DFT results

Cs2TeI6 [Fm-3m], (111) surface, 6.7 Å film | DFT (PBEsol) | ionization potential: 5.79 eV
gallium(II) sulfide [R-3m], free-standing 2D crystal, 3 layers | PBE0+D3(BJ)-ATM | ionization potential: 6.66 eV [experimental value: GaS (P63/mmc): ionisation energy 6.5 eV]
ZrSeTe [P3m1], free-standing 2D crystal, 2 layers | r2SCAN+D3(BJ) | ionization potential: 5.00 eV
indium monotelluride, free-standing 2D crystal | DFT (PBEsol) | ionization potential: 5.21 eV
rhombohedral bismuth selenide, free-standing 2D crystal, 1 layer | PBE0@PBE | ionization potential: 6.63 eV
rock-salt barium selenide(001) slab, 6.6 Å film | HSE06+D3(BJ) | ionization potential: 4.72 eV [experimental value: BaSe (cubic, Fm-3m): ionisation energy 4.7 eV (298 K, photoelectric threshold)]
Hg4ZnS5(11-20) slab [R3m], 8.3 Å film | DFT (PBEsol) | ionization potential: 5.74 eV
rock-salt lead selenide(110) slab [Fm-3m], 17.6 Å film | rSCAN | ionization potential: 4.89 eV
Na2LiGa3S3Se3(10-10) slab [P31m], 5.6 Å film | DFT (PBEsol) (remark: doubtful: the cells may differ in a second way, such as a distortion that only some of them made, so their differences needn't come from the stated change) | ionization potential: 5.37 eV
LiSi2N3(110) slab [Cmc21], 4.6 Å film | DFT (PBE) | ionization potential: 5.20 eV
tetragonal bismuth oxychloride [P4/nmm], free-standing 2D crystal, 2 layers | PBE+D3(BJ) | ionization potential: 7.47 eV
Ga2AsSb(11-20) slab [P3m1], 4.2 Å film | DFT (PBE) | ionization potential: 5.24 eV
matlockite PbFCl [P4/nmm], (100) surface, 10.0 Å film | LAK | ionization potential: 6.56 eV
BiSb3Se4Te2, neutral Se vacancy (site 3 of 4) in a sheet, 20-atom cell | DFT (PBE) | ionization potential: 5.01 eV
Sn3SSe5 [Cm], free-standing 2D crystal, 1 layer | PBE+D3(BJ) (remark: doubtful) | ionization potential: 5.94 eV
MgZn2S3(010) slab [Cc], 11.5 Å film | DFT-LDA | ionization potential: 6.22 eV
chalcopyrite copper indium diselenide(110) slab, 4.1 Å film | DFT (PBE) | ionization potential: 5.06 eV [experimental value: CuInSe2 (I-42d): ionisation energy 5.65 eV (single crystal, (011) face, photoelectron spectroscopy)]
cubic boron nitride(110) slab, 12.8 Å film | r2SCAN meta-GGA | ionization potential: 6.93 eV
Ga3TeSeS, free-standing 2D crystal | HSE06 hybrid DFT (remark: doubtful: the run may have ended in a false, metastable or unconverged electronic or spin state) | ionization potential: 6.18 eV
antimony trisulfide [P-3m1], free-standing 2D crystal, 2 layers | PBE+D3(BJ) | ionization potential: 5.65 eV
tetragonal tungsten trioxide(100) slab [P4/ncc], 13.2 Å film | DFT (PBEsol) | ionization potential: 8.62 eV
HfSnO4(101) slab [I41/amd], 9.7 Å film | DFT (PBE) | ionization potential: 6.37 eV
germanium diselenide(110) slab [I-42d], 15.0 Å film | DFT (PBE) | ionization potential: 6.13 eV
In2NP(11-20) slab [P3m1], 3.8 Å film | PBEsol+D3(BJ) | ionization potential: 5.28 eV